DFT results

* MgSiN2 [P3m1, no. 156], at the lattice parameters of MgGeN2: DFT-HSE06 calculated smallest valence-to-conduction band gap at the same k-point 2.349 eV [measured: MgSiN2 (Pna21): smallest direct gap = 6.35 eV (film, optical transmittance)]
* K4Au4Se3S [Pm]: DFT-r2SCAN ρ 5.164 g/cm^3, mean nearest-neighbour distance 2.670 Å, cell parameter a 5.969 Å, b lattice parameter 6.273 Å, lattice constant c 10.42 Å, lattice angle β of the conventional cell 90.43 °
* NbPt4 [I4/m, no. 87]: MS2 D(E) averaged from about 0.2 eV below to about 0.2 eV above EF 1.046 states/eV per atom
* SnSi5 [I-4m2], +3% uniaxial strain along [001]: PET-OMAD-S (machine-learned potential) strain energy 4.789 meV atom⁻¹, uniaxial stress σ (positive in tension) 2.438 GPa
* W2VSi2C5 [P3m1]: optB88-vdW E_form 0.20 eV/atom
* A15 V3Ga [Pm-3n]: DFT-HSE06 E_form -0.22 eV/atom
* CsIrSe2 [P-3m1, no. 164], at the lattice parameters of CsIrS2: r2SCAN+D3(BJ)-ATM static k value 11.1
* SrRu2Si2 [I4/mmm, no. 139]: DFT-r2SCAN phonon contribution to the basal-plane electrical resistivity at 300 K 24.02 micro-ohm cm, ρc (phonon-limited, 300 K) 37.81 micro-ohm cm, EPC constant λ 0.230, mean free path le of conduction electrons at 300 K 10.55 nm
* Pt3TeS3Se2 [P3m1, no. 156]: rVV10 E_form -0.38 eV/atom
* CsRb2At3 [P-3m1, no. 164], biaxial ε∥ = +1%, (0001) plane: MS0 calculated E_gap 3.59 eV
* Ti4Ta4SiGe3 [Amm2, no. 38], biaxial ε∥ = +1.2%, (100) plane: DFT-HSE06 calculated E_gap 0.00 eV
* Pt2CuLi [Fm-3m, no. 225]: HSEsol minimum optical phonon frequency ω_min at the Γ point (imaginary modes negative) 126.8 cm^-1
* GeAlSbSe [P3m1, no. 156]: r2SCAN+D3(BJ) (remark: doubtful) CBM effective mass 0.39 m_0
* SrPb2SiCl2 [C2/m, no. 12]: PET-MAD-S 1.6 (machine-learned potential) V/N 32.2 Å^3/atom
* CaHOF [R3m, no. 160]: DFT-r2SCAN V/N 13.7 Å^3/atom
* TaNbAsN [Pmm2, no. 25]: DFT-PBEsol (remark: without LO-TO splitting) ω_max(Γ) 514 cm^-1
* Sc2ZnAl [P4/mmm], +1% biaxial strain in the (110) plane: SG4 D(E) averaged from about 0.2 eV below to about 0.2 eV above EF 0.634 states/eV per atom, Fermi velocity averaged over the Fermi surface 3.517 10⁵ m/s, strain energy 2.050 meV atom⁻¹, mean in-plane normal stress in the tension-positive convention 1.852 GPa
* WNbS2Se2 [Cm, no. 8]: LAK calculated E_gap 0.00 eV
* cubic BaZrO3 [Pm-3m, no. 221], [001] axis strained uniaxially by +1%: DFT-r2SCAN static k value 59.7 [measured: unstrained BaZrO3 (Pm-3m): static permittivity = 43 (ceramic, at 1 MHz)]
* BaSrAuBi [F-43m, no. 216]: PET-OMAD-S (machine-learned potential) arithmetic mean of the Voigt and Reuss shear moduli 16.60 GPa, VRH Young's modulus 43.11 GPa, C11 69.91 GPa, C12 18.40 GPa, C44 12.29 GPa, Hill-averaged Poisson ratio 0.298
* CaMn2P2 [P-3m1]: DFT-HSE06 (remark: doubtful: the cell may not be fully relaxed; without LO-TO splitting) ω_max(Γ) 276 cm^-1
* gamma-H2CdO2, biaxial ε∥ = +2%, (001) plane: SevenNet-l3i5 (machine-learned potential) strain energy 1.644 meV atom⁻¹, mean in-plane normal stress in the tension-positive convention 1.217 GPa
* ordered Mo0.25W0.75N [Amm2, no. 38]: PET-OMAD-S (machine-learned potential) (remark: without LO-TO splitting) ω_max(Γ) 533 cm^-1
* Ta2VPt [P4/mmm, no. 123]: DFT-r2SCAN calculated E_gap 0.00 eV
* GaAlB2N4 [Amm2], -1.6% biaxial strain in the (001) plane: DFT-r2SCAN (remark: without LO-TO splitting) ω_max(Γ) 973 cm^-1
* Sn3Si2Ge2C3 [Cm, no. 8]: r2SCAN+D3(BJ)-ATM E_form 0.46 eV/atom
* SrCd2Bi2 [P-3m1, no. 164]: DFT-HSE06 E_form -0.49 eV/atom
* CaMgAsCl [R-3m, no. 166], at 3 GPa: HSE06+D3 cell parameter a 4.253 Å, lattice constant c 34.70 Å, ρ 3.203 g/cm^3, mean nearest-neighbour distance 2.657 Å, shortest Ca nearest-neighbour distance 2.723 Å, distance from Ca to its farthest first-shell neighbor 3.022 Å
* Cu2AuBiSe4 [I-42m, no. 121]: r2SCAN+rVV10 V/N 24.4 Å^3/atom
* Na2ThBr2I4 [C2/m, no. 12]: DFT-HSE06 calculated smallest valence-to-conduction band gap at the same k-point 4.194 eV
* KRhF6 [R-3, no. 148], at 10 GPa: DFT (LDA) D(E) averaged from about 0.2 eV below to about 0.2 eV above EF 0.661 states/eV per atom, spin polarization around the Fermi energy -96.31 %, highest spin magnetic moment among all atomic sites 1.077 μ_B
* LiAgSc2S4 [I-4, no. 82]: DFT-r2SCAN V/N 23.5 Å^3/atom